{"compound": "Y3AlO6", "space_group": "Cmc21", "method": "an estimate of Ce³⁺'s light (r2SCAN+U ΔSCF and a learned potential's force constants)", "estimated ΔE_Stokes(Ce³⁺) [eV]": 0.37, "estimated PL linewidth of each Ce(III) doublet component at T = 300 K [meV]": 256}
{"compound": "CaTi4N6", "space_group": "Cmcm", "method": "HSE06", "calculated band gap [eV]": 1.09}
{"compound": "tetragonal PrNb2Ir2 intermetallic", "space_group": "I4/mmm, no. 139", "system": "(103) slab", "method": "PBEsol", "work function φ [eV]": 3.58}
{"compound": "orthorhombic titanium molybdenum carbide (Ti3MoC3)", "space_group": "Cmcm, no. 63", "method": "r2SCAN", "net magnetic moment μ [μB per atom]": 0.00}
{"compound": "trigonal GaGeS3", "space_group": "P-31m, no. 162", "method": "r2SCAN+rVV10", "cell volume per atom [A^3/atom]": 20.6}
{"compound": "LiVO3", "space_group": "R-3", "method": "HSE06", "calculated band gap [eV]": 4.08, "observed": "LiVO3 (C2/c): band gap = 3.1 eV (powder, 295 K, diffuse reflectance)"}
{"compound": "ScHf5N4", "space_group": "C2/m", "system": "interstitial Si", "method": "r2SCAN", "Si–host binding energy for a single guest atom [eV]": -0.95, "relaxation volume of one Si interstitial [Å³]": 16.4, "ΔM_tot of the cell on adding one Si atom [μB]": 0.00}
{"compound": "FeB-type LaSi", "space_group": "Pnma", "method": "r2SCAN", "average energy of a set of vacancies [eV]": 1.76}
{"compound": "monoclinic scandium zirconium germanide (Sc2Zr3Ge4)", "space_group": "P21/c, no. 14", "system": "(100) slab", "method": "PBEsol", "surface energy σ [J m⁻²]": 1.49}
{"compound": "rhombohedral potassium lanthanum oxide (KLaO2)", "space_group": "R-3m, no. 166", "method": "HSE06", "calculated band gap [eV]": 5.24}
{"compound": "B2 YZn", "space_group": "Pm-3m", "system": "(100) surface", "method": "r2SCAN", "surface energy σ [J m⁻²]": 1.40}
{"compound": "tetragonal magnesium mercury zinc selenide (Mg2HgZnSe4)", "space_group": "I-42m, no. 121", "method": "r2SCAN+rVV10", "calculated band gap [eV]": 1.62}
{"compound": "ottemannite tin sesquisulfide", "system": "start: r²SCAN", "method": "GW (G₀W₀@r2SCAN)", "calculated band gap [eV]": 1.25, "observed": "band gap = 1.1 eV"}
{"compound": "monoclinic La2NiGa intermetallic", "space_group": "P21/m, no. 11", "system": "Si_i", "method": "r2SCAN", "ΔM_tot of the cell on adding one Si atom [μB]": 0.00}
{"compound": "Nb2CF2", "space_group": "P-3m1", "method": "r2SCAN", "crystallographic density Dx [g/cm^3]": 6.20, "crystal binding energy relative to isolated atoms [eV atom⁻¹]": 6.32, "N(EF) [per eV per atom]": 0.233}
{"compound": "K2NiF4-type ZrBa2O4", "system": "Ti_Zr", "method": "r2SCAN, against HSE06's band edges", "donor ionisation energy (EC − ED) [eV]": 3.92, "acceptor ionization energy [eV]": 4.13, "trap depth of the deepest defect level, relative to the nearest band edge [eV]": 0.69}
{"compound": "Ga4As3N", "space_group": "P-43m", "system": "(331) surface", "method": "r2SCAN+rVV10", "surface energy σ [J m⁻²]": 0.88}
{"compound": "BaPdSi", "space_group": "P213", "method": "RPBE", "RPBE ΔE_ads(*H) [eV]": -0.38}
{"compound": "orthorhombic bismuth iron oxide (Bi3FeO6)", "space_group": "Cmc21, no. 36", "method": "HSE06, on the structure from r2SCAN", "high-frequency dielectric constant": 5.65}
{"compound": "rhombohedral nickel ruthenium silicide (Ni3RuSi4)", "space_group": "R3, no. 146", "method": "r2SCAN", "G-modulus [GPa]": 90, "Young's modulus E [GPa]": 237}
{"compound": "monoclinic Li2GeN2", "space_group": "P21/c, no. 14", "method": "r2SCAN", "G-modulus [GPa]": 47, "Young's modulus E [GPa]": 120}
{"compound": "monoclinic magnesium zinc oxide (Mg3ZnO4)", "space_group": "Cm, no. 8", "method": "evGW0 from r2SCAN", "Eg^dir (evGW₀) [eV]": 5.76}
{"compound": "rhombohedral RhBO3", "space_group": "R-3c, no. 167", "method": "a search for surface states (r2SCAN)", "calculated extent of unoccupied surface states into the band gap [eV]": 0.47, "calculated energy by which filled surface states extend into the bandgap [eV]": 0.27, "calculated part of the energy gap Eg taken up by surface states [eV]": 0.74}
{"compound": "tetragonal silver cadmium tin telluride (Ag2CdSnTe4)", "space_group": "I-42m, no. 121", "system": "Zn_i", "method": "r2SCAN, against HSE06's band edges", "trap depth of the deepest defect level, relative to the nearest band edge [eV]": 0.04}
{"compound": "orthorhombic magnesium zinc sulfide (Mg2ZnS3)", "space_group": "Cmc21, no. 36", "method": "HSE06", "cell volume per atom [A^3/atom]": 21.8}
{"compound": "cubic barium zinc indium oxide (Ba3Zn5In2O11)", "space_group": "F-43m, no. 216", "system": "(110) slab", "method": "r2SCAN", "surface energy σ [J m⁻²]": 1.37}
{"compound": "rhombohedral rubidium yttrium selenide (RbYSe2)", "space_group": "R-3m, no. 166", "system": "(0001) slab, slab: large", "method": "r2SCAN", "oxygen adsorption energy calculated with the r²SCAN functional [eV]": 1.364}
{"compound": "α-silicon nitride", "space_group": "P31c, no. 159", "method": "HSE06", "calculated lowest direct bandgap [eV]": 6.20, "observed": "optical gap = 5.6 eV (powder, diffuse reflectance edge)"}
{"compound": "rhombohedral BiScB2O6", "space_group": "R-3, no. 148", "method": "r2SCAN", "crystallographic density Dx [g/cm^3]": 5.41, "ΔE vs. competing phases [meV atom⁻¹]": -4, "crystal binding energy relative to isolated atoms [eV atom⁻¹]": 6.21}
{"compound": "hexagonal titanium aluminum carbide (Ti4AlC3)", "space_group": "P63/mmc, no. 194", "method": "PBEsol", "G-modulus [GPa]": 147, "Young's modulus E [GPa]": 347}
{"compound": "trigonal hafnium rhodium tin phosphide (Hf36RhSn18P17)", "space_group": "P-3m1, no. 164", "method": "r2SCAN", "E_f [eV atom⁻¹]": -0.85}
{"compound": "rhombohedral strontium tin niobium oxide (Sr24SnNb15O64)", "space_group": "R3m, no. 160", "method": "r2SCAN", "remark": "the magnetic order is undecided", "net magnetic moment μ [μB per atom]": 0.01}